Within GLLB-SC, HfTi3O8 (C2/m) is found to have a hole effective mass (harmonic mean over directions) of 2.408 mₑ.

As measured, unstrained PbSe (Fm-3m) has a volume of 28.67 Å³/atom (298 K, diffraction). rock-salt PbSe (Fm-3m) (+2% biaxial strain in the (001) plane) was studied in PET-MAD-S 1.6 (machine-learned potential), where its mean atomic volume equals 30.6 Å3/atom.

Experiment gives In3Lu (Pm-3m) a volume of 23.59 Å³/atom (diffraction). cubic In3Lu (Pm-3m, cubic) was studied in PBE, where its mean atomic volume equals 24.5 Å3/atom.

Within B3PW91, trigonal Hg2SSe (P3m1, trigonal) (+2.4% biaxial strain in the (0001) plane) is found to have a calculated E_gap of 0.00 eV.

monoclinic ZnMn2CdTe4 (Cm, monoclinic) (-2% biaxial strain in the (001) plane) was studied in PBE, where its total magnetic moment per atom equals 1.25 μ_B/atom.

Y2O2Se (P-3m1) (+2% uniaxial strain along [0001]) was studied in PBEsol, where its hole effective mass (harmonic mean over directions) equals 0.580 mₑ, its strain energy per atom equals 3.451 meV/atom and its uniaxial stress (+ tensile, − compressive) equals 3.293 GPa.

orthorhombic calcium trisulfide (Pmm2, orthorhombic) was studied in PBE, where its mean atomic volume equals 22.0 Å3/atom.

Within PBE, monoclinic MnNa5O5 (C2/c, monoclinic) (spins ferromagnetic) is found to have a calculated E_gap of 0.94 eV.

When GaP (P63mc) is measured, the band gap is 2.19 eV (nanostructure, film, 10 K, photoluminescence excitation). hexagonal gallium monophosphide (+2% biaxial strain in the (10-10) plane, other dimensions held) was studied in HSE06@PBE, where its calculated E_gap equals 1.99 eV.

Within PBE, fcc iridium (Fm-3m, cubic) (at 10 GPa) is found to have an electronic density of states near the Fermi level (within about 0.2 eV) of 0.928 states/eV per atom and an avg. Fermi velocity v_F of 7.834 10⁵ m/s.

monoclinic In2AlScN4 (P2/m, monoclinic) (-1% biaxial strain in the (001) plane) was studied in HSE06 (remark: doubtful: it includes the strain energy of another functional's geometry), where its strain energy per atom equals -3.556 meV/atom.

Within PBE, monoclinic NbTaLi2O6 (C2, monoclinic) is found to have a ΔE_f of -2.63 eV atom⁻¹.